Computed values

1. Sr$_2$VNbO$_6$ (C2/m), Ba-on-Sr substitution, site fraction 1/6: PBEsol lattice parameter along the a axis 9.630 angstrom, lattice constant b 5.558 angstrom, lattice constant c 5.560 angstrom, average distance from the dopant site to its 12 nearest neighbors 2.807 angstrom, change in average atomic volume 0.954 %
2. SrLa$_3$Li$_2$ (P4/mmm): r2SCAN lattice parameter along the a axis 3.930 angstrom, lattice constant c 13.63 angstrom, density ρ 4.086 g/cm³, avg. NN distance r$_{NN}$ 3.447 angstrom, mean separation ⟨d⟩ between lithium and its 13 closest neighbors 3.567 angstrom
3. AuZn5 (P-62m), Al substituting for Zn (next to 3 Au and 9 Zn), 6.67% Al: r2SCAN lattice parameter along the a axis 4.652 angstrom, lattice constant c 4.726 angstrom, average distance from the dopant site to its 12 nearest neighbors 2.765 angstrom, change in average atomic volume 1.760 %
4. scheelite-type CaSeO$_4$: r2SCAN lattice parameter along the a axis 5.069 angstrom, lattice constant c 11.63 angstrom; vs experiment: a = 5.048, c = 11.664 Å (synchrotron X-ray powder diffraction)
5. Ti3In2, (10-11) film, about 8 Å thick ({411} on the underlying cubic axes): PBEsol lattice parameter along the a axis 4.651 angstrom, lattice constant b 10.12 angstrom, avg. NN distance r$_{NN}$ 2.798 angstrom, vertical height h between the lowest and highest atoms 6.870 angstrom
6. NaGaCl$_4$ (P2$_1$2$_1$2$_1$), K-on-Na substitution, site fraction 1/4: PBEsol lattice parameter along the a axis 6.199 angstrom, lattice constant b 10.02 angstrom, lattice constant c 10.54 angstrom, average distance from the dopant site to its 6 nearest neighbors 3.183 angstrom, change in average atomic volume 4.191 %
7. infinite-layer BaCuO$_2$, N-on-O substitution, site fraction 1/16: r2SCAN lattice parameter along the a axis 3.964 angstrom, lattice constant c 3.853 angstrom, average distance from the dopant site to its 2 nearest neighbors 1.906 angstrom, change in average atomic volume 0.452 %
8. L12 Pd$_3$Sn (Pm-3m), Mn-on-Sn substitution, site fraction 1/8: r2SCAN lattice parameter along the a axis 3.991 angstrom, average distance from the dopant site to its 12 nearest neighbors 2.805 angstrom, change in average atomic volume -0.811 %
9. Zr$_6$CI$_{12}$ (R-3), Br-on-I substitution (3-fold site), site fraction 1/24: r2SCAN lattice parameter along the a axis 14.79 angstrom, lattice constant c 10.30 angstrom, average distance from the dopant site to its 2 nearest neighbors 2.733 angstrom, change in average atomic volume -0.596 %
10. Cd$_6$STe$_5$ (C222), Sb-on-Te substitution (site 1 of 3), site fraction 1/20: r2SCAN lattice parameter along the a axis 6.469 angstrom, lattice constant b 19.36 angstrom, lattice constant c 6.397 angstrom, average distance from the dopant site to its 4 nearest neighbors 2.802 angstrom, change in average atomic volume -0.049 %
11. 15R-SiC (R3m), Cd-on-Si substitution (site 5 of 5), site fraction 1/35: r2SCAN lattice parameter along the a axis 3.094 angstrom, lattice constant c 37.93 angstrom, average distance from the dopant site to its 4 nearest neighbors 2.170 angstrom, change in average atomic volume 1.447 %
12. YPd2Al3 (P6/mmm), Cd substituting for Al, 1 in 18: r2SCAN lattice parameter along the a axis 5.373 angstrom, lattice constant c 4.218 angstrom, average distance from the dopant site to its 8 nearest neighbors 2.728 angstrom, change in average atomic volume 0.944 %